Computed values

At the DFT-r2SCAN level, Li2Ti4N5 [P-3m1] shows a D_calc of 4.56 g cm⁻³, an energy above the convex hull of competing phases of 25 meV per atom, a crystal binding energy relative to isolated atoms of 5.78 eV/atom and a DOS at the Fermi level of 0.30 per eV per atom. At the r2SCAN+rVV10 level, beta-tricadmium tellurate shows a DOS effective mass of electrons mde of 0.24 m_e, a m*e along the lightest axis of 0.25 m_e, an electron effective mass in the heaviest direction of 0.25 m_e, an energy of the next band above the CBM at the same k-point, relative to the CBM of 3.36 eV, a valence-band DOS effective mass of 12.85 m_e and an effective hole mass mh* along the direction of smallest mass of 3.00 m_e. At the r2SCAN+rVV10 level, Na5AgTe3 [P3m1] shows a D_calc of 3.76 g cm⁻³ and a crystal binding energy relative to isolated atoms of 2.73 eV/atom. At the DFT-r2SCAN level, Lu(BF4)F2 [Pnma] shows a net magnetization of 0.0 Bohr magnetons per atom. At the r2SCAN+rVV10 level, NbOCl3 (niobium oxide trichloride) [P-42_1m] shows a V/N of 23 Å³ per atom. When it is measured, the volume is 23.43 Å³/atom (diffraction). According to r2SCAN+rVV10, K3SrB5O10 [P-1] has a V/N of 13 Å³ per atom. According to HSE06 with spin-orbit coupling, SbPoI [R3m] has a CBM spin splitting (HSE06) of 121 meV, a HSE06 band-gap energy (SOC included) of 0.20 eV, a fraction of the valence-band-edge spin texture along a single axis (HSE06) of 50 %, a VB-edge spin splitting Δv from HSE06 of 346 meV, a Rashba parameter at the valence band maximum (HSE06) of 4.14 eV Å and a difference between the minimum direct gap and the fundamental gap (HSE06+SOC) of 0.06 eV. According to DFT-r2SCAN, Ce2MnN3 [Immm] has a net magnetization of 0.0 Bohr magnetons per atom. At the r2SCAN+rVV10 level, AgBaO2 [Cmcm] shows an energy width ΔE of the transparent range above the lowest plasmon resonance of 0.31 eV, a bandwidth of hyperbolic dispersion of 2.09 eV, a chroma C* of 27, a L* of 65, a color coordinate a* of 1 and a b* color value (+ yellow, − blue) of 27. According to r2SCAN+rVV10, Li2AlCl5 [P2_1] has an E_f of -2.0 eV/atom. According to DFT-r2SCAN, NpIr2Si2 [P4/nmm] has a V/N of 17 Å³ per atom. At the an independent-particle absorption spectrum (r2SCAN+rVV10, shifted to HSE06's gap) level, Cs3BN2 [C2/c] shows a high-frequency dielectric constant ε∞ in the independent-particle approximation of 4.08, a polarization-dependent absorption edge shift of 0.08 eV and a calculated offset of the absorption edge above Eg of 0.54 eV. According to r2SCAN+rVV10, Rb2Na2BaP2 [R-3m] has a V/N of 30 Å³ per atom. At the r2SCAN+rVV10 level, PbICl3 [C2/m] shows a net magnetization of 0.0 Bohr magnetons per atom. According to DFT-r2SCAN, BaRh [Cmcm] has an E_f of -0.2 eV/atom. According to DFT-PBE, ZrRh3C [Pm-3m] has a net magnetization of 0.0 Bohr magnetons per atom.